Computed values

| crystal | space group | system | functional | remark | average volume per atom [Å3/atom] | lab value |
|---|---|---|---|---|---|---|
| Ag2ZnIn | I-4m2, no. 119 | - | optB88-vdW | - | 19.0 | - |
| LaYV2O8 | I-4m2, no. 119 | - | MACE-MPA-0 (machine-learned potential) | - | 14.8 | - |
| Sr2CaBN3 | P4/mmm | - | PET-OMAD-S (machine-learned potential) | - | 16.1 | - |
| ZnHg3Te4 | P-43m | - | PET-MAD-S 1.6+D3(BJ) (machine-learned potential) | - | 33.0 | - |
| Cr2AlB2 MAB phase | - | - | r2SCAN | - | 9.3 | - |
| MnAs2 | Pnnm, no. 58 | - | HSE06 | doubtful: the cell isn't fully relaxed | 15.7 | - |
| Mg3Y2La | P4/mmm, no. 123 | - | r2SCAN | - | 28.9 | - |
| strontium zincate (SrZnO2) | Pnma, no. 62 | - | SevenNet-0+D3(BJ) (machine-learned potential) | - | 13.8 | volume 13.90 Å³/atom (diffraction) |
| Ca4Po3Te | Pm-3m | - | LDA | - | 31.9 | - |
| MAX-phase Ta2GaC | - | biaxial ε_∥ = +2.4%, (0001) plane | HSE06 | - | 14.5 | - |
| SrAg2In | F-43m, no. 216 | - | LDA | - | 21.9 | - |
| MoTaC2 | P3m1, no. 156 | - | r2SCAN+SOC | - | 12.6 | - |